Calculated properties

Formula & Space group & Case & experiment & Functional & Result \\
\hline
Co$_2$AgCu & Cm & (010) surface plane, 6.5 Å film & - & PBEsol & average nearest-neighbor distance ⟨d$_{NN}$⟩ 2.395 Å; film thickness (nucleus to nucleus) 5.498 Å; minimum nearest-neighbour distance 2.272 Å \\
ordered InTe$_{0.5}$Se$_{0.5}$ & P6$_3$mc & - & - & LDA & average volume per atom 31.4 Å^3/atom \\
TaPO$_5$ & C2/c & - & TaPO5 (P21/c): volume = 14.08 Å³/atom (diffraction) & PET-OMat-S (machine-learned potential) & average volume per atom 13.4 Å^3/atom \\
corundum-type In$_2$O$_3$ & - & (0001) surface plane, 4.9 Å film & - & CHGNet 0.3.0 (machine-learned potential) & surface energy σ 0.76 J m⁻² \\